DFT results

MgCdTe2 (P3m1) / HSE06@PBE / calculated band gap Eg: 2.22 eV
AgAlO2 (P63/mmc), at 8 GPa / r²SCAN+D3(BJ) / calculated band gap Eg: 2.05 eV [experiment: AgAlO2 (β, cristobalite type) at ambient pressure: band gap = 2.83 eV]
monoclinic MoN2Ti (Cc), -1.5% biaxial strain in the (100) plane / DFT (PBEsol) / calculated band gap Eg: 0.00 eV
rhombohedral BiSbSe2Te (R3m), +1.2% biaxial strain in the (0001) plane / B3LYP / calculated band gap Eg: 0.97 eV [experiment: unstrained BiSbSe2Te (tetradymite solid solution, R-3m): band gap = 0.3 eV (77 K, scanning tunneling spectroscopy)]
GeSb2Te4, ultrathin sheet / DFT (PBE) / calculated band gap Eg: 0.34 eV
orthorhombic HfLaNO2 (I2_12_12_1) / HSE06@PBE / calculated band gap Eg: 3.66 eV [experiment: HfLaNO2 (Pnma): band gap = 3.35 eV]
monoclinic GaInN2 (Cm), +3.6% shear strain between [100] and [010] / GLLB-SC / calculated band gap Eg: 1.18 eV [experiment: In0.5Ga0.5N (alloy, wurtzite, P63mc): band gap = 1.75 eV (film, 295 K, optical absorption)]
Cd2AsCl (P3m1) / LAK / calculated band gap Eg: 0.00 eV
orthorhombic Br4InLi (Cmmm) / GW (G₀W₀@PBE) / calculated band gap Eg: 3.14 eV
Al2PAs (P3m1) / GW (G₀W₀@PBE) / calculated band gap Eg: 2.02 eV
trigonal S3TeW2 (P3m1), +1% uniaxial strain along [1-100], other dimensions held / DFT-LDA / calculated band gap Eg: 0.35 eV
monoclinic MgMnSe2 (Cm), +0.5% biaxial strain in the (001) plane / DFT (PBE) / calculated band gap Eg: 0.91 eV
rhombohedral C2NbTaV (R3m), +1.5% uniaxial strain along [0001] / r2SCAN meta-GGA / calculated band gap Eg: 0.00 eV
monoclinic La2O7Si2 (P2_1/m), +1.5% biaxial strain in the (001) plane / HSE06 hybrid DFT / calculated band gap Eg: 6.65 eV
S2Zr, ultrathin sheet, on the lattice of ZrSe2 / PBE+SOC / calculated band gap Eg: 1.35 eV
hexagonal TeZn (P6_3mc), +1% biaxial strain in the (0001) plane / HSE06@PBE / calculated band gap Eg: 2.08 eV [experiment: unstrained TeZn (cubic, F-43m): band gap = 2.26 eV (300 K)]
orthorhombic BiPZn3 (Pmm2), +2.4% biaxial strain in the (001) plane / WC / calculated band gap Eg: 0.00 eV
hexagonal As4IKO6 (P6/mmm) / HSEsol / calculated band gap Eg: 3.54 eV
GaTe, ultrathin sheet, on the lattice of GaSe / HSE06 hybrid DFT / calculated band gap Eg: 1.58 eV
Hg4SSeTe2 (Pm), on the lattice of Cd4SSeTe2 / PBE+D3 / calculated band gap Eg: 0.00 eV
trigonal CdS6Zn5 (P3m1), +2% biaxial strain in the (0001) plane / HSE06@PBE / calculated band gap Eg: 2.52 eV
TiSiC2 (P3m1), on the lattice of TaSiC2 / DFT (PBEsol) / calculated band gap Eg: 0.00 eV
ilmenite CdO3Sn (R-3), +3% biaxial strain in the (10-10) plane / PBE+D3(BJ) / calculated band gap Eg: 0.94 eV [experiment: unstrained CdO3Sn (ilmenite, R-3): band gap = 3.07 eV]
tetragonal La2Pd3Pt3 (P-4m2), +1% biaxial strain in the (100) plane / PW91 / calculated band gap Eg: 0.00 eV